Computed values

Compound, Symmetry, Case, Functional, Remark, Result, observed
ScGaN2, R-3m, +2% uniaxial strain along [0001], DD-RSH-CAM, -, theoretical Eg 2.78 eV, -
PdAgSn4, P4/mmm, -, MACE-MPA-0 (machine-learned potential), -, B0 62 GPa, -
MgLu3O, Pm-3m, -, HSE, doubtful: it includes the strain energy of another functional's geometry, E_f -1.14 eV per atom, -
AgTe2S, Cm, -, GGA-PBEsol, -, B0 44 GPa, -
VIr2Zn, P4/mmm, "(001) biaxial strain, ε = +2%", OFR2, doubtful, strain energy Es 9.507 meV per atom, -
BaMg2PAs, P3m1, -, GGA-PBEsol, -, average volume per atom 25.5 A^3/atom, -
CsHgF, P4/nmm, -, PET-MAD-S 1.6 (machine-learned potential), -, Voigt–Reuss–Hill shear modulus 6.37 GPa; isotropic Young's modulus in the Voigt–Reuss–Hill (VRH) scheme 17.19 GPa; C11 29.97 GPa; C12 22.55 GPa; C13 11.41 GPa; C33 24.56 GPa, -
AgPdIn2Bi2, F222, -, GGA-PBEsol, -, D(E) averaged from about 0.2 eV below to about 0.2 eV above EF 0.416 states/eV per atom, -
LuTaS4, C2/c, +0.5% uniaxial strain along [001], HSE12+SOC, -, lowest Γ-point phonon frequency excluding acoustic modes (imaginary reported as negative) 70.48 cm^-1, -
SnPbSi2O8, P2/m, -, WC, -, theoretical Eg (direct) 0.884 eV, -
MnLi5, Cmmm, lattice fixed to that of MnPt5, LDA, -, magnetic moment per atom 0.60 μ_B/atom, -
CaPd2AsP3, Imm2, "(001) biaxial strain, ε = +2.4%", HSE, -, theoretical Eg 0.00 eV, -
In2GaAlP3Bi, Cm, -, HSE, -, theoretical Eg (direct) 0.487 eV; hole eff. mass (directional harmonic avg.) 0.138 m_0, -
Cr2FeIr9, P-3m1, -, GGA-PBEsol, -, spin polarisation in the vicinity of the Fermi level 18.09 %; Voigt–Reuss–Hill shear modulus 226.7 GPa; isotropic Young's modulus in the Voigt–Reuss–Hill (VRH) scheme 555.4 GPa; maximum phonon frequency at Γ (simulation cell) 248.3 cm^-1; maximum local spin moment 2.456 μ_B; FeIr3–CrIr3 mixing energy (Pm-3m endmembers as reference) -2.130 meV per atom, -
half-Heusler HfRhBi, -, -, PET-OMat-S (machine-learned potential), -, B0 127 GPa, -
Li5PS, P4/mmm, uniaxially strained by +0.8% along [001], GGA-PBEsol, -, strain energy Es 0.166 meV per atom; uniaxial stress σ (positive in tension) 0.479 GPa, -
ScZr4In, Cmmm, -, r²SCAN, -, Debye characteristic temperature from elastic data 280.5 K, -
TiZr3SSe7, P3m1, "(0001) biaxial strain, ε = +1%", rVV10, -, average volume per atom 25.1 A^3/atom, -
CaLaNiCu, Amm2, uniaxially strained by -3% along [001], HSEsol, -, theoretical Eg 0.00 eV, -
Y3LuO6, P3m1, -, LAK, -, hole eff. mass (directional harmonic avg.) 1.032 m_0, -
Al3AsSb2, I-4m2, -, GGA-PBEsol, -, hole eff. mass (directional harmonic avg.) 0.184 m_0; Voigt–Reuss–Hill shear modulus 31.80 GPa; isotropic Young's modulus in the Voigt–Reuss–Hill (VRH) scheme 80.85 GPa; C11 107.7 GPa; C12 25.30 GPa, -
Hf2ThO3I6, Cm, -, HSE06+D3(BJ), -, hole eff. mass (directional harmonic avg.) 0.390 m_0; Voigt–Reuss–Hill shear modulus 24.41 GPa; isotropic Young's modulus in the Voigt–Reuss–Hill (VRH) scheme 63.63 GPa; maximum phonon frequency at Γ (simulation cell) 495.0 cm^-1; ThOI2–HfOI2 mixing energy (R3m endmembers as reference) 17.95 meV per atom; ν (Hill average) 0.303, -
LuCoF6, R-3, -, PET-OMat-S (machine-learned potential), -, average volume per atom 15.7 A^3/atom, -
LiSrZnF6, P312, "(0001) biaxial strain, ε = -0.75%", HSE, -, lowest Γ-point phonon frequency excluding acoustic modes (imaginary reported as negative) -406.4 cm^-1, -
Ti3VC2P2, P3m1, -, GGA-PBEsol, -, theoretical Eg 0.00 eV, -
Mg3VO4, Cmmm, -, GGA-PBEsol, not the ground state, D(E) averaged from about 0.4 eV below to about 0.4 eV above EF 0.076 states/eV per atom; spin polarisation in the vicinity of the Fermi level 40.06 %; Voigt–Reuss–Hill shear modulus 103.2 GPa; isotropic Young's modulus in the Voigt–Reuss–Hill (VRH) scheme 251.1 GPa; maximum local spin moment 2.297 μ_B; ν (Hill average) 0.216, -
MgCd2ZnO4, R3m, -, HSE, -, theoretical Eg 1.55 eV, -
Cd2BiSbO6, R-3, -, r²SCAN, without LO-TO splitting, highest Γ-point phonon frequency 655 cm^-1, -
Rb4K2Au4BrCl, Imm2, -, mBEEF, -, effective mass of electrons 0.43 m_0, -
Au3TaSe4, P-43m, -, HSE, -, theoretical Eg (direct) 1.889 eV; hole eff. mass (directional harmonic avg.) 0.439 m_0; Voigt–Reuss–Hill shear modulus 16.80 GPa; isotropic Young's modulus in the Voigt–Reuss–Hill (VRH) scheme 42.72 GPa; C11 61.55 GPa; C12 15.95 GPa, -
InGaPSb, R3m, -, HSE, -, average volume per atom 27.3 A^3/atom, -
Li3NbO4 (lithium orthoniobate), I4/mmm, pressurized to 1.5 GPa, r²SCAN, -, average volume per atom 8.8 A^3/atom, "Li3NbO4 (C2/m) at ambient pressure: volume = 9.48 Å³/atom (300 K, diffraction)"